{"formula": "Cd3ZnO4", "sg": "Pm", "case": "+3.6% shear strain between [001] and [010]", "measured": "unstrained Cd3ZnO4 (alloy, Fm-3m): optical gap 2.8 eV", "xc": "SOGGA11-X", "calculated bandgap energy [eV]": 3.18}
{"formula": "LaPdCuZn", "sg": "R3m", "case": "-2.4% isotropic strain within the (11-20) plane", "xc": "HSE06", "calculated bandgap energy [eV]": 0.00}
{"formula": "PbTi2O5", "sg": "Pmmn", "case": "under 3 GPa", "xc": "TPSSh", "calculated bandgap energy [eV]": 2.77}
{"formula": "YSc2In2N5", "sg": "Imm2", "xc": "HSE06", "calculated bandgap energy [eV]": 2.30}
{"formula": "Sr2Mn2OSe2F2", "sg": "I4/mmm", "case": "under 12 GPa", "xc": "HSE12s", "calculated bandgap energy [eV]": 2.85}
{"formula": "BiSbSeTe2", "sg": "P2/m", "xc": "PBEsol0", "calculated bandgap energy [eV]": 1.03}
{"formula": "hexagonal InGaO3", "sg": "P6_3/mmc", "case": "under uniaxial strain of -1.5% in the [11-20] direction", "measured": "unstrained InGaO3 (β-Ga2O3 type, C2/m): band gap 3.3 eV (approximate)", "xc": "mTASK", "calculated bandgap energy [eV]": 3.32}
{"formula": "MgAl2Se4", "sg": "I-42m", "case": "-1.5% isotropic strain within the (001) plane", "xc": "TM", "calculated bandgap energy [eV]": 2.48}
{"formula": "cubic boron arsenide", "measured": "band gap 1.8 eV (approximate value)", "xc": "DD-PBE0", "calculated bandgap energy [eV]": 1.72}
{"formula": "Mg2Hg2Se3Te", "sg": "P3m1", "case": "+1% isotropic strain within the (0001) plane", "xc": "evGW@r2SCAN", "calculated bandgap energy [eV]": 0.82}
{"formula": "4H-zinc sulfide", "case": "+1.6% strain along [0001], no Poisson relaxation", "measured": "unstrained ZnS (4H, P63mc): band gap 3.85 eV", "xc": "WC", "calculated bandgap energy [eV]": 2.28}
{"formula": "La3YBi4", "sg": "Cmmm", "xc": "vdW-DF-cx", "calculated bandgap energy [eV]": 0.00}